First-principles data

compound; symmetry; experimental value; functional; mean atomic volume [Å³ per atom]
He2MoS2; P3m1; -; r2SCAN+rVV10; 20.0
Ta₃GeC; I4/mcm; -; PBE; 15.4
Al₄Nb₅C₅N₄; R3m; -; r2SCAN; 11.0
RuNdSi; P4/nmm; volume 19.98 Å³/atom (diffraction); PBE; 20.7
trirutile-type MoLi₂F₆; -; volume 11.21 Å³/atom (diffraction); r2SCAN+U; 11.1
LiSiBO₄; I4̄; volume 9.29 Å³/atom (diffraction); HSE06; 9.4
alpha-PbMgNa₂; -; volume 28.75 Å³/atom (293 K, diffraction); r2SCAN; 28.5
Ac₃O₄N₃; Cmmm; -; r2SCANh; 18.2